{"formula": "TmVO4", "sg": "I41/amd", "xc": "HSE", "remark": "4f levels left out", "calculated band gap [eV]": 4.47, "measured": "band gap = 3.7 eV (optical measurement)"}
{"formula": "orthorhombic NiSn2Sr", "sg": "Cmcm", "xc": "r2SCAN+rVV10", "bulk modulus [GPa]": 67}
{"formula": "(10-2)-oriented monoclinic O8TlV3 surface", "sg": "P21/m", "xc": "r²SCAN", "surface energy [J/m2]": 0.27}
{"formula": "murdochite-type MnNi6O8", "xc": "GGA-PBEsol", "volume [Å³/atom]": 9.2, "measured": "volume = 9.60 Å³/atom (diffraction)"}
{"formula": "GaAl2P3", "sg": "Cc", "case": "Co on Ga's site", "xc": "r2SCAN, against HSE06's band edges", "defect's donor level, below the conduction-band bottom [eV]": 1.73, "defect's acceptor level, above the valence-band top [eV]": 0.56, "defect's deepest level, from the nearer band edge [eV]": 0.56}
{"formula": "Sr3N2", "sg": "Ia-3", "case": "neutral N vacancy, N-rich", "xc": "r²SCAN", "formation energy [eV]": 1.34}
{"formula": "ZnAs2", "sg": "P21/c", "xc": "r2SCAN+rVV10", "formation energy [eV/atom]": -0.20, "measured": "formation enthalpy = -7.6 kcal/mol (298 K)"}
{"formula": "monoclinic AsCaI", "sg": "P21/m", "xc": "r²SCAN", "volume [Å³/atom]": 30.2}
{"formula": "In3CrF6", "sg": "Pmn21", "xc": "r2SCAN+U", "remark": "the magnetic order is undecided", "net magnetic moment [μB/atom]": 0.30}
{"formula": "orthorhombic C2TiV2", "sg": "Immm", "case": "single chlorine impurity atom", "xc": "r²SCAN", "heat of solution of Cl on C's site [eV]": 1.58, "heat of solution of Cl on C's site at saturation [eV]": 4.18, "change of volume by one atom of Cl on C's site [Å³]": 8.8}
{"formula": "Y2MgGe2", "sg": "P4/mbm", "xc": "r²SCAN", "mean energy of a set of vacancies [eV]": 2.00}
{"formula": "Zn5SeS4", "sg": "I-4", "xc": "a calculation of effective masses (r2SCAN on HSE06's structure, without spin-orbit coupling)", "density-of-states mass of the electrons [mₑ]": 0.18, "density-of-states mass of the holes [mₑ]": 2.08, "mean hole mass [mₑ]": 0.78, "electrons' least distance to the next band, among the states near their edge [eV]": 2.87, "electron mass in the lightest direction [mₑ]": 0.19, "electron mass in the heaviest direction [mₑ]": 0.19}
{"formula": "monoclinic GaIr3La6", "sg": "P21/m", "xc": "r²SCAN", "bulk modulus [GPa]": 53}
{"formula": "(100)-oriented tetragonal In8Mg4Sr surface", "sg": "I4/mmm", "xc": "r²SCAN", "surface energy [J/m2]": 0.50}
{"formula": "orthorhombic GaSiTa3", "sg": "Cmmm", "xc": "r²SCAN", "bulk modulus [GPa]": 212}
{"formula": "cubic Cu5Lu", "sg": "F-43m", "xc": "r²SCAN", "calculated band gap [eV]": 0.00}